According to HSE06@PBE, cubic sodium thioantimonate (uniaxial [111] strain of -2%) has a calculated direct gap Eg,dir of 2.981 eV.
According to HSE06, trigonal Li2RhScO4 (space group P-3m1, trigonal) (under 2.5 GPa pressure) has a calculated direct gap Eg,dir of 3.268 eV.
According to GLLB-SC, cubic Sr2HgMoO6 (space group Fm-3m, cubic) (under 7.5 GPa pressure) has a calculated direct gap Eg,dir of 3.326 eV.
At the GLLB-SC level, a sheet of Sn2SeTe (+2% biaxial strain in its plane) shows a calculated direct gap Eg,dir of 1.578 eV.
According to HSE06, trigonal SnO2 (tin dioxide) (space group P3_221, trigonal) (constrained to the TiO2 lattice) has a calculated direct gap Eg,dir of 3.636 eV. In experiments on unstrained SnO2 (tetragonal, P42/mnm), the band gap is 3.6 eV.
According to AM05, TiO2 (space group P42/nmc) has a calculated direct gap Eg,dir of 2.461 eV. In experiments on TiO2 (anatase, I41/amd), the smallest direct gap is 3.98 eV (experiment quoted from earlier work).
According to vdW-DF-cx, SiO2 (space group I4/mmm) (at 6 GPa) has a calculated direct gap Eg,dir of 6.391 eV. As measured, SiO2 (P42/mnm) at ambient pressure has an optical gap of 8.75 eV (single crystal, 290 K, optical absorption threshold).
At the LDA level, monoclinic InGa4AlSb6 (space group Cm, monoclinic) (-1.5% (001) biaxial strain) (remark: doubtful: the gap is so narrow that the bands may be crossed or inverted) shows a calculated direct gap Eg,dir of 0.051 eV.
At the mBJ level, orthorhombic BaSrTi2O6 (BST50) (space group Amm2, orthorhombic) shows a calculated direct gap Eg,dir of 3.257 eV. As measured, BaSrTi2O6 (alloy, Pm-3m) has a smallest direct gap of 3.96 eV (film, optical transmittance).
At the HSE06@PBE level, a two-dimensional (2D) nanosheet of CaZnCl4 (in-plane εxx = εyy = +0.75%) shows a calculated direct gap Eg,dir of 5.652 eV.
At the PW91 level, a sheet of GeP shows a calculated direct gap Eg,dir of 1.848 eV.
At the r2SCAN level, tetragonal SrCaHf2O6 (space group P4/mmm, tetragonal) shows a calculated direct gap Eg,dir of 4.563 eV.
According to PBE+D3(BJ), monoclinic GeSiO4 (space group P2_1, monoclinic) (uniaxial [100] strain of +3%) has a calculated direct gap Eg,dir of 3.706 eV.
At the RPBE level, MgInAlO4 (space group R3m) (at 6 GPa) shows a calculated direct gap Eg,dir of 3.271 eV.
According to PBE0@PBE, cubic Sr2CdWO6 has a calculated direct gap Eg,dir of 5.587 eV.
According to LDA, monoclinic Sn2S3Se (space group Pm, monoclinic) (+3% (100) biaxial strain) has a calculated direct gap Eg,dir of 0.551 eV.